Computed values

## SbNO (P32)
DFT-HSE06 results
theoretical bandgap: 2.23 eV

## CuGaC4PN3 (R3m)
DFT-PBEsol results
arithmetic mean of the Voigt and Reuss shear moduli: 3.69 GPa
Young's modulus E in the Hill approximation: 10.80 GPa
highest phonon frequency at q = 0 for the cell used in the calculation: 2263 cm^-1
isotropic Poisson ratio (VRH): 0.464
isotropic aggregate V_P: 5.288 km/s
aggregate shear-wave velocity V_S: 1.369 km/s

## Al5C3N (P63mc)
DFT-HSE06 results
theoretical bandgap: 1.74 eV
expt.: Al5C3N (alloy, P63/mmc): band gap = 2.2 eV

## LiTlZrF6 (P312)
DFT-r2SCAN results
heat of formation: -3.38 eV atom⁻¹